Simulation summary

## tetragonal MgCu2In in P4/mmm
PBEsol results
elastic stiffness coefficient c13: 82.80 GPa
elastic stiffness coefficient c33: 104.5 GPa
elastic stiffness coefficient c44: 55.60 GPa
Drude ħω_p (rms average over x, y and z): 7.914 eV
intraband plasma frequency ω_p (E ∥ ab): 7.564 eV
ω_p ∥ c: 8.572 eV

## Rb2AuI in P4/mmm
PET-OMat-S (machine-learned potential) results
cell volume per atom: 42 Å^3/atom

## orthorhombic TiMo2TaSi4 in Pmm2
MS2 results
calculated E_gap: 0.0 eV

## orthorhombic SrCuZn2Sn in Imm2
PET-MAD-S 1.6 (machine-learned potential) results
remark: without LO-TO splitting
highest optical phonon frequency at Γ: 187 cm⁻¹

## Zr3SeS5 in R3, -1% biaxial strain in the (0001) plane
rVV10 results
remark: without LO-TO splitting
highest optical phonon frequency at Γ: 312 cm⁻¹

## rhombohedral MgCd3Te4 in R3m
MS1 results
cell volume per atom: 35 Å^3/atom

## tetragonal ZnSnBi2 in I-42d, +0.75% strain applied along the [001] axis
HSE06 results
cell volume per atom: 35 Å^3/atom

## rhombohedral MgCd3S2Se2 in R3m
PET-MAD-S 1.6 (machine-learned potential) results
cell volume per atom: 21 Å^3/atom

## trigonal In4NAs2P in P3m1
r2SCAN results
E_form: -0.1 eV per atom

## ZnTiN2 in P3m1
PBEsol results
bulk modulus: 215 GPa

## monoclinic TiNiSi in C2/m
HSE03 results
cell volume per atom: 13 Å^3/atom
measured: TiNiSi (Pnma): volume = 13.19 Å³/atom (diffraction)

## tetragonal HfZrSi2O8 in I-4, ε_biax = +2.4% in the (001) plane, all other strains zero
PBEsol results
calculated direct gap E_g,dir: 4.262 eV

## tetragonal HfSnO4 in I-4m2
r2SCAN results
lowest q = 0 optical phonon frequency ν_opt (minus sign if imaginary): 132.7 cm⁻¹
directionally averaged lattice thermal conductivity κ_L at 300 K: 21.80 W/(m·K)
in-plane (⊥ c) lattice thermal conductivity at 300 K: 26.35 W/(m·K)
κ_L along the c axis at 300 K: 12.70 W/(m·K)
isotropic average of the lattice thermal conductivity tensor at 300 K in the absence of isotopic disorder: 22.09 W/(m·K)

## CsRbSr2As2 in P4mm
r2SCAN results
calculated E_gap: 1.3 eV

## Sc2InAlN4 in P2/m, +3.6% uniaxial strain along [100]
r2SCAN results
cell length a: 5.577 Å
unit-cell parameter b: 3.135 Å
lattice parameter c: 5.524 Å
density ρ: 5.313 g/cm3
mean NN distance: 2.192 Å
shortest bond length from In to its first coordination sphere: 2.244 Å

## NiPtF6 in R-3, -1.5% biaxial strain in the (10-10) plane
PBEsol results
magnetic moment per atom: 0.2 μB/atom
measured: unstrained NiPtF6 (LiSbF6 type, R-3): saturation moment per atom = 0.136 μB (4.2 K, magnetization vs 1/H)

## 2Ha-tantalum diselenide, under +1.12% shear between [1-100] and [0001]
HSE06+D3(BJ) results
lowest q = 0 optical phonon frequency ν_opt (minus sign if imaginary): 22.45 cm⁻¹

## CsRbHCl in R3m, -0.8% biaxial strain in the (0001) plane
PBEsol results
calculated direct gap E_g,dir: 3.393 eV

## TaNb2Ru in F-43m
r2SCAN results
electron-phonon coupling constant λ: 0.298
electronic MFP λ_e (T = 300 K): 10.65 nm

## tetragonal AgTlI4 in I-4, 3 GPa
HSE06 results
calculated direct gap E_g,dir: 1.361 eV

## Ba6ZrS8 in Fm-3m
optB88-vdW results
electron band mass: 0.59 m_0

## InGaAl2Sb3As in Cm
PET-OMat-S (machine-learned potential) results
lowest q = 0 optical phonon frequency ν_opt (minus sign if imaginary): 55.84 cm⁻¹

## orthorhombic NbTaV in Imma
PBEsol results
remark: without LO-TO splitting
highest optical phonon frequency at Γ: 342 cm⁻¹

## YPdP in P63/mmc, +3% biaxial strain in the (0001) plane
HSE06 results
remark: without LO-TO splitting
highest optical phonon frequency at Γ: 258 cm⁻¹

## MgNiCuSn in F-43m
r2SCAN+rVV10 results
E_form: -0.2 eV per atom

## BaZrV2O8 in P-3m1
PBEsol results
electron band mass: 1.07 m_0

## rhombohedral InAu2Sb in R-3m
r2SCAN results
cell volume per atom: 23 Å^3/atom

## tetragonal Mg2Pt4Pd2B in I4/mmm
vdW-DF2 results
cell volume per atom: 16 Å^3/atom

## tetragonal Ti4NbCo in P4/mmm, under +2.25% shear between [001] and [100]
HSEsol results
mean density of states in a window of roughly ±0.2 eV centred on E_F: 0.771 states/eV per atom
spin polarisation near the Fermi level: 0.75 %
maximum local spin moment: 1.531 μ_B
energy relative to the unstrained structure: 1.667 meV/atom
shearing stress (τ): 1.541 GPa

## IBr in P21/c
DD-PBE0 results
calculated E_gap: 1.9 eV

## orthorhombic Sc4Zn3CdSn4 in Imm2
LDA results
cell volume per atom: 19 Å^3/atom

## trigonal Mg3ZnS3Se in P3m1
PBEsol results
calculated direct gap E_g,dir: 2.107 eV